DFT results

According to GFN1-xTB (tight binding), monoclinic Ga2AlP3 (Cm) (3 GPa) has a volume of 21 Å³ per atom. At the PET-OMat-S (machine-learned potential) level, monoclinic WMo3 (P2/m) shows a shear modulus (Hill average) of 120.2 GPa, a Young's modulus (Hill average) of 312.2 GPa, a Poisson's ratio (Hill average) of 0.299, a longitudinal speed of sound in a polycrystal of 5.834 km/s, a transverse speed of sound in a polycrystal of 3.122 km/s and an elastic Debye temperature of 413.0 K. According to rev-vdW-DF2, monoclinic Cd4GeSiO8 (P2/m) ((010) biaxial strain, ε∥ = +2.4%, ε⊥ = 0) has a mean electron mass of 0.12 electron masses. According to DFT-LDA, beta-NaFeO2-type magnesium silicon nitride has a computed smallest direct gap of 4.644 eV. When MgSiN2 (Pna21) is measured, the smallest direct gap is 6.35 eV (film, optical transmittance). At the r2SCAN meta-GGA level, Nb2C (P-3m1) (+1.2% shear strain between [1-100] and [11-20]) shows a mean distance to the nearest neighbour of 2.189 Å, a shortest distance from Nb to its first shell of neighbours of 2.189 Å and a longest distance from Nb to its first shell of neighbours of 2.206 Å. At the DFT-LDA level, rhombohedral Ca2Ni3Ga (R-3m) shows a volume of 15 Å³ per atom. At the HSE06 hybrid DFT level, monoclinic Fe3Pd8 (C2/m) shows a density of states within about 0.4 eV of the Fermi level of 0.376 states/eV per atom, a spin polarisation near the Fermi level of -42.51 % and a largest spin moment on one atom of 3.794 μB. According to GGA-PBEsol, Mn3CoPtNi7 (Pmm2) has a density of states within about 0.4 eV of the Fermi level of 1.198 states/eV per atom, a spin polarisation near the Fermi level of 17.93 % and a largest spin moment on one atom of 3.097 μB. According to mTASK, cubic BiAuF6 (Fm-3m) has a density of states within about 0.2 eV of the Fermi level of 0.429 states/eV per atom. At the r2SCAN meta-GGA level, Ge3Si2C (P3m1) (+1.5% shear strain between [11-20] and [0001]) shows a density of states within about 0.2 eV of the Fermi level of 0.090 states/eV per atom, an energy relative to the unstrained cell of 0.779 meV/atom and a shear stress of 0.925 GPa. According to r2SCAN meta-GGA, CeNiAs2 (P4/nmm) has a net moment of 0.1 μB per atom. According to GGA-PBEsol, Cd2Pt6Si (C2/m) has an energy of formation of -0.3 eV per atom. According to GGA-PBEsol, orthorhombic beryllium silicon nitride (-2.4% uniaxial strain parallel to [010]) has a volume of 8 Å³ per atom. Experiment gives unstrained BeSiN2 (Pna21) a volume of 8.36 Å³/atom (diffraction). At the GGA-PBEsol level, PbSn2CdTe4 (Pmm2) shows a computed band gap of 0.0 eV. At the WC level, cubic WCo (Pm-3m) (remark: not the ground state) shows a density of states within about 0.2 eV of the Fermi level of 1.807 states/eV per atom, a mean Fermi velocity of 2.790 10⁵ m/s, a spin polarisation near the Fermi level of -37.27 % and a largest spin moment on one atom of 1.370 μB. According to HSEsol, monoclinic NbSn2Se2S4 (C2/m) (-0.75% equibiaxial strain in (001)) has a density of states within about 0.2 eV of the Fermi level of 0.163 states/eV per atom. At the DFT-LDA level, rhombohedral CaTiCl6 (R-3) (remark: doubtful) shows a mean electron mass of 2.16 electron masses. At the vdW-DF2 level, BaPbCoGe2 (I4mm) shows a volume of 26 Å³ per atom. According to GW (G0W0@r2SCAN), chalcopyrite copper gallium sulfide (I-42d) (uniaxial ε_[100] = +1.5%, ε⊥ = 0) has a computed band gap of 1.6 eV. As measured, unstrained CuGaS2 (chalcopyrite, I-42d) has a band gap of 2.4 eV. According to r2SCAN meta-GGA, Mg4ScSe5 (I4/mmm) has a lattice constant a of 3.855 Å, a lattice constant c of 27.61 Å, a density of 4.348 g/cm³ and a mean distance to the nearest neighbour of 2.726 Å. At the AK13 level, ScAg2SbS4 (P2/m) shows a hole mass (harmonic mean over directions) of 0.252 m_e and a median energy of the optical transitions of 3.580 eV. At the GGA-PBEsol level, monoclinic TaNb3As2P2 (Cm) (+1.5% equibiaxial strain in (001)) shows a computed band gap of 0.0 eV. At the LMBJ level, tetragonal KAgTlAlS4 (I-4) shows a mean electron mass of 0.58 electron masses. At the MACE-MPA-0 (machine-learned potential) level, orthorhombic Nb3Ir2PdZnIn2 (Amm2) shows a shear modulus (Hill average) of 63.45 GPa, a Young's modulus (Hill average) of 169.0 GPa, a Poisson's ratio (Hill average) of 0.332, a longitudinal speed of sound in a polycrystal of 4.641 km/s, a transverse speed of sound in a polycrystal of 2.330 km/s and an elastic Debye temperature of 303.7 K.